Calculated properties

| Crystal | Symmetry | Case | lab value | Theory | Remark | Result |
|---|---|---|---|---|---|---|
| Sc$_3$Ni$_2$Ga | P4/mmm | (110) surface plane, 9.0 Å thick film | - | HSE06 | - | theoretical band gap 0.0 eV |
| Sc4RhInGa2 | R-3m | (11-20) surface, 9.5 Å film | - | optPBE-vdW | - | density of states within about 0.2 eV of the Fermi level 0.797 states/eV per atom |
| AgTl2CrCl6 | C2/m | (010) surface, 6.9 Å film | - | PBEsol | - | surface energy 0.2 J/m² |
| ZrNi$_2$In$_5$ | I4/mmm | (100) surface plane, 8.6 Å thick film | - | LDA | - | density of states within about 0.2 eV of the Fermi level 0.652 states/eV per atom |
| Cu2NiO3 | Pmmn | (010) surface, 14.0 Å film | - | LDA | not the ground state | density of states within about 0.2 eV of the Fermi level 0.820 states/eV per atom; spin polarisation near the Fermi level 5.19 %; largest spin moment on one atom 1.017 μB |
| Na$_2$RhF$_6$ | P-31m | neutral hydrogen in an interstitial position (H$_\text{i}$), 27-atom host supercell | - | r2SCAN | doubtful | net spin moment of the cell 2 μB |
| alpha-Li$_2$IrO$_3$ | - | - | - | PBEsol | - | volume 9 Å³ per atom |
| Sn$_2$PtS$_6$ | C2/m | free-standing 2D crystal, 1 ML | - | rVV10 | - | mean electron effective mass 0.78 electron masses |
| Nb$_5$MoN$_6$ | P-31m | - | - | PBEsol | - | volume 10 Å³ per atom |
| SiC | Amm2 | - | SiC (α, P63mc): band gap = 3.1 eV (0 K) | AM05 | - | theoretical widest gap near the Fermi level 0.226 eV; theoretical gap between filled and empty levels 0.226 eV |
| Y3Rh9Sn3Si2 | P-62m | neutral Rh vacancy (12-fold site), 34-atom cell, from the pure elements | - | optB88-vdW | doubtful: it includes the strain energy of another functional's geometry | formation energy 1.8 eV |
| Rb$_2$NiH$_4$ | I4/mmm | - | - | GAM | - | elastic constant C33 28.97 GPa; elastic constant C44 5.78 GPa; Poisson's ratio (Hill average) 0.292; longitudinal speed of sound in a polycrystal 2.987 km/s; transverse speed of sound in a polycrystal 1.618 km/s; elastic Debye temperature 194.8 K |
| RuNiGaAl | Pmmm | Sn substituting for Al, 12.5% Sn | - | HSE06 | - | density of states within about 0.4 eV of the Fermi level 0.229 states/eV per atom |
| Ag$_2$Cu$_3$ | R-3m | (10-11) surface plane, 9.4 Å thick film | - | r2SCAN | - | mean distance to the nearest neighbour 2.525 Å; distance between the film's outermost nuclei 8.375 Å; shortest distance between two atoms 2.426 Å |
| B2 ScCo | - | titanium atom occupying a scandium lattice site (TiSc), 1 of 16 replaced | - | r²SCAN+rVV10 | doubtful | substitution energy -0.4 eV |
| Lu$_2$Si$_2$O$_7$ | P2$_1$/c | - | Lu2Si2O7 (C2/m): volume = 12.51 Å³/atom (293 K, diffraction) | HSE06 | - | volume 12 Å³ per atom |
| ZrSnS$_2$Se$_2$ | P-1 | gallium atom occupying a tin lattice site (GaSn), 1 of 4 replaced | - | MACE-MPA-0+D3(BJ) (machine-learned potential) | - | substitution energy 0.3 eV |
| V$_2$MnPd$_8$ | C2/m | - | - | PBEsol | doubtful | longitudinal speed of sound in a polycrystal 5.221 km/s; transverse speed of sound in a polycrystal 2.641 km/s; elastic Debye temperature 364.3 K |
| Ga$_2$PBi | I-42d | (110) surface plane, 10.4 Å thick film | - | HSE06 | doubtful: it includes the strain energy of another functional's geometry | surface energy 0.5 J/m² |
| Zr$_2$CoS$_4$ | Cm | (010) surface plane, 7.2 Å thick film | - | HSE12s | - | largest spin moment on one atom 1.937 μB |
| Ta$_3$Nb$_3$Ga$_2$N$_2$ | Cm | - | - | r²SCAN+SOC | - | density of states within about 0.4 eV of the Fermi level 0.409 states/eV per atom |
| MnCoTe$_2$ | P-4m2 | - | - | rVV10 | doubtful | lattice constant a 3.864 Å; lattice constant c 6.317 Å; density 6.499 g/cm³; mean distance to the nearest neighbour 2.589 Å; mean spacing of the layers 6.317 Å |
| Sr$_2$Ag$_2$PBi | P3m1 | (11-20) surface plane, 6.9 Å thick film | - | N12 | - | ionization potential 3.7 eV |
| Ca$_2$MgAsSb | Cmc2$_1$ | (100) surface plane, 6.6 Å thick film | - | HSE12s+SOC | - | electron affinity 3.4 eV |
| VCr | Imma | - | - | r2SCAN | - | volume 12 Å³ per atom |
| Co$_8$PdS$_8$ | I4/mmm | nickel atom occupying a cobalt lattice site (NiCo), 1 of 16 replaced | - | r2SCAN | - | lattice constant a 7.009 Å; lattice constant c 9.919 Å; mean distance from the doped site to its 4 nearest neighbours 2.190 Å; change in volume per atom 0.393 % |
| Ti4MnSe8 | I-4m2 | neutral Ti interstitial, 26-atom cell | - | PBEsol | - | density of states within about 0.4 eV of the Fermi level 0.667 states/eV per atom; spin polarisation near the Fermi level 7.58 %; net spin moment of the cell 11.27 μB; largest spin moment on one atom 4.058 μB |
| Cs$_2$MnCl$_6$ | Fm-3m | - | - | PBEsol+SOC | - | largest spin moment on one atom 2.871 μB; largest orbital moment on one atom, in size 0.001 μB |
| WMo2O8 | - | neutral O vacancy (2-fold site) in a sheet, 33-atom cell | - | r2SCAN | doubtful | work function 6.0 eV |
| In$_3$GaAsSb$_3$ | R3m | - | - | r2SCAN | - | lattice constant a 4.485 Å; lattice constant c 44.00 Å; density 5.553 g/cm³; mean distance to the nearest neighbour 2.701 Å; shortest distance between two atoms 2.646 Å |
| LaTa$_2$Ru$_3$ | P4/mmm | neutral antisite ruthenium on the tantalum sublattice (RuTa), 24-atom host supercell | - | HSE06 | - | density of states within about 0.4 eV of the Fermi level 0.479 states/eV per atom |
| CaI$_2$ | R-3m | tellurium atom occupying an iodine lattice site (TeI), 1 of 24 replaced | - | BEEF-vdW | doubtful: differences from other cells or methods may come from unequal k-meshes, smearings or other settings | largest spin moment on one atom 0.394 μB |